1. zirconium orthogermanate (ZrGeO4) (Cmmm), uniaxial [100] strain of +2%: LDA volume 10.9 Å³/atom [experiment: unstrained ZrGeO4 (I41/a): volume = 10.41 Å³/atom (diffraction)]
2. MoAl2 (Cmmm): AM05 volume 14.9 Å³/atom
3. CdZnHf4O10 (Amm2): r²SCAN volume 13.8 Å³/atom
4. Sn5Si3 (P1), biaxially strained by -1.6% in the (001) plane: LDA volume 24.4 Å³/atom